First-principles data

At the PBEsol level, InSe (indium selenide) [I4/mcm] shows a stiffness matrix element C44 of 11.50 GPa, an isotropic Poisson ratio (VRH) of 0.284, a longitudinal sound velocity vl (polycrystalline) of 2.834 km/s, a transverse sound velocity vt of the polycrystalline aggregate of 1.556 km/s and an elastic Debye temperature θD of 173.3 K. Experiment gives InSe (hexagonal) a Debye temperature of 190 K.

At the PBEsol level, Al₂TaCo₃ intermetallic [Cm] shows an average first-shell bond length around the Al site of 2.590 Å.

According to HSE06, SnSi₂O₆ [C2] (-1.5% uniaxial strain along [100]) has a calculated smallest valence-to-conduction band gap at the same k-point of 5.457 eV.

According to r²SCAN, polar corundum GaFeO₃ (remark: not the ground state) has a calculated energy gap of 1.11 eV. Measurements on GaFeO3 (rhombohedral, R3c) find a band gap of 2.26 eV (film, nanostructure, UV-vis absorption).

According to PBEsol, W₃ZrSi₅ (tungsten zirconium silicide) [Cm] has a ΔHf of -0.31 eV per atom.

According to PET-MAD-S 1.6 (machine-learned potential), Y₃CdAlS₇ (yttrium cadmium aluminum sulfide) [P6₃] (+1.5% biaxial strain in the (0001) plane, other dimensions held) has an elastic strain energy of 3.386 meV atom⁻¹ and a mean in-plane normal stress in the tension-positive convention of 1.567 GPa.

At the PBEsol level, ordered Sc₀.₆Ga₀.₄N [C2/m] (-2.25% biaxial strain in the (001) plane) shows a calculated smallest valence-to-conduction band gap at the same k-point of 1.361 eV.

According to r²SCAN, WP (tungsten phosphide) [P6₃mc] has a ΔHf of 0.15 eV per atom.

According to r²SCAN, ordered Ta₀.₂Nb₀.₈N [P6̄m2] (-1% uniaxial strain along [11-20]) has an electronic DOS in a window of about ±0.2 eV centered on the Fermi energy of 0.064 states/eV per atom, an elastic strain energy of 1.874 meV atom⁻¹ and a uniaxial tensile stress (negative in compression) of -5.462 GPa.

At the HSE06 level, ordered Cd₀.₅Hg₀.₅S₀.₅Se₀.₅ [R3m] shows a calculated energy gap of 0.78 eV.

At the PBE+rVV10L level, LiV2O4 [P21/m] shows a magnetic moment per atom of 0.43 Bohr magnetons per atom.

At the PBE level, Y₃In₅N₈ (yttrium indium nitride) [Cmm2] (+1.2% biaxial strain in the (001) plane) shows a CBM effective mass of 0.16 mₑ.

At the optB86b-vdW level, NaO [Immm] shows a harmonic average of the effective mass of holes over crystal directions of 2.927 mₑ.

At the HSE06@PBE level, K₂MgZrO₄ (potassium magnesium zirconium oxide) [F4̄3m] shows a calculated smallest valence-to-conduction band gap at the same k-point of 3.423 eV.

According to PBEsol, InSb (indium antimonide) [Pmmn] has a mean atomic volume of 27.1 A^3/atom. When InSb (F-43m) is measured, the volume is 34.12 Å³/atom (diffraction).

At the PBE+D3 level, Si₆C₅Ge [Cm] (+1.5% shear strain between [100] and [010]) shows an electronic DOS in a window of about ±0.4 eV centered on the Fermi energy of 0.084 states/eV per atom.